CoCsO$_{2}$ (space group I$\bar{4}$2d) by r²SCAN+U+rVV10 => volume 18 Å^3/atom
K₂CuTaS₄ (space group C2, No. 5) by r²SCAN+rVV10 => volume 26 Å^3/atom
HgCs$_{2}$O$_{2}$ (space group I4/mmm) by DFT-PBE => volume 30 Å^3/atom [expt.: volume = 27.46 Å³/atom (diffraction)]
FeY$_{3}$O$_{6}$ (space group Amm2) by DFT-r2SCAN => volume 13 Å^3/atom